According to GGA-PBEsol, NaLiLa2Ti4O12 (I4/mmm) (remark: doubtful) has an electron effective mass m* of 0.60 m₀. According to GGA-PBEsol, an Y(Ta) (q = 0) center in M'-type YTaO4 (24-atom cell) has a net magnetic moment of the simulation cell (spin only) of 2 Bohr magnetons and a maximum spin magnetic moment on a single atom of 0.410 Bohr magnetons. At the GGA-PBE level, rhombohedral Al3InGa4As8 (R3m, No. 160) (remark: doubtful: it includes the strain energy of another functional's geometry) shows an enthalpy of formation of -0.37 eV per atom. According to r2SCAN+rVV10, a 2D form of monoclinic SnMoSSe3 (Cm, No. 8) (2 layers) has a work function Φ of 5.56 eV. At the PBE+D3(BJ) level, a 2D form of trigonal BiAlS3 (P3m1, No. 156) (3 layers) (remark: doubtful) shows a work function Φ of 3.72 eV. At the GGA-PBEsol level, trigonal TiHfNbC3 (P3m1, No. 156) (remark: doubtful: it includes the strain energy of another functional's geometry) shows an enthalpy of formation of -0.85 eV per atom. According to CHGNet 0.3.0+D3(BJ) (machine-learned potential), the (11-20) surface plane of rhombohedral MgZnO2 (R-3m, No. 166) (7.6 Å film) has a surface formation energy of 1.95 J/m^2. At the HSE06@PBE level, the (110) surface of orthorhombic tridymite (SiO2) (C2221) (13.0 Å film) shows an electron affinity χ of 4.33 eV. In the lab, SiO2 (phase not stated) shows an electron affinity of 0.9 eV. At the vdW-DF level, monoclinic Li4MgZnSiGeO8 (Pm, No. 6) shows an energy of mixing ΔE_mix (reference states: Li4Mg2SiGeO8 and Li4Zn2SiGeO8, both in space group Pm) of 0.202 meV atom⁻¹. At the PET-MAD-S 1.6 (machine-learned potential) level, monoclinic SnGeSi6 (Cm, No. 8) shows an average volume per atom of 22.0 Å^3/atom. At the PW91 level, orthorhombic ZrHfGeSiO8 (Pmmm, No. 47) shows a direction-averaged hole mass mh (harmonic mean) of 2.502 m₀. At the GGA-PBE level, InBAsP (I212121) shows an energy of mixing ΔE_mix (reference states: InBAs2 and InBP2, both in space group P-4m2) of 0.090 meV atom⁻¹. According to GGA-PBE, the (010) surface plane of orthorhombic Ni2Si (Pnma, No. 62) (5.6 Å film) has a work function Φ of 5.01 eV. In experiments on Ni2Si (Pnma), the work function is 4.94 eV. According to LDA, the (100) surface plane of orthorhombic K2NiAs2 (Cmcm, No. 63) (6.4 Å film) (remark: doubtful: the gap is so narrow that the bands may be crossed or inverted) has a theoretical lowest direct band-gap energy E_dir of 0.117 eV. At the LDA level, a Sn(Ti) center in rock-salt TiN (Fm-3m, No. 225) (1 in 16) shows an electronic DOS in a window of about ±0.4 eV centered on the Fermi energy of 0.384 states/eV per atom. At the HSE06+D3(BJ) level, the (10-11) surface plane of ilmenite-type NaNbO3 (8.9 Å film) shows a theoretical lowest direct band-gap energy E_dir of 5.467 eV. In the lab, bulk NaNbO3 (Pbcm) shows a smallest direct gap of 4.45 eV (295 K, spectroscopic ellipsometry). At the SevenNet-0 (machine-learned potential) level, an Al(In) (q = 0) center (site 1 of 2) in trigonal In2Ga3AlSb6 (P3m1, No. 156) (36-atom cell, from the pure elements) shows a defect formation enthalpy ΔHf of -0.20 eV. At the GGA-PBE level, rhombohedral KTaO3 (R3m, No. 160) shows a unit cell dimension a of 5.700 Å, a c of 6.983 Å and a density of 6.796 g/cm3. In experiments on KTaO3 (perovskite type, Pm-3m), the density is 7.013 g/cm³ (X-ray cell volume). At the GGA-PBEsol level, a Cu(i) (q = 0) center in hexagonal NaSnSb (P6_3mc, No. 186) (24-atom cell, from the pure elements) (remark: doubtful) shows a defect formation enthalpy ΔHf of 0.68 eV. According to LDA, Y2Al2GeSi (C2/m) (remark: doubtful: it includes the strain energy of another functional's geometry) has an enthalpy of formation of -0.70 eV per atom. According to PET-OMat-S (machine-learned potential), cubic Ga4Sb3As (P-43m, No. 215) has an average volume per atom of 28.4 Å^3/atom. According to r²SCAN, a Nb(Ti) center (next to 4 Ge and 6 Si) in orthorhombic TiSiGe (F222, No. 22) (25% Nb) has an electronic DOS in a window of about ±0.4 eV centered on the Fermi energy of 0.280 states/eV per atom. According to HSE06@PBE, monoclinic GaNbO4 (C2/m, No. 12) has a theoretical lowest direct band-gap energy E_dir of 5.843 eV. At the GGA-PBEsol level, antiperovskite Ca3NBi (Pm-3m, No. 221) shows a direction-averaged hole mass mh (harmonic mean) of 0.113 m₀, a shear modulus (VRH average) of 50.73 GPa, a Young's modulus (Voigt–Reuss–Hill average) of 118.3 GPa, an elastic tensor component C11 of 125.5 GPa, an elastic tensor component C12 of 25.91 GPa and an elastic tensor component C44 of 51.35 GPa.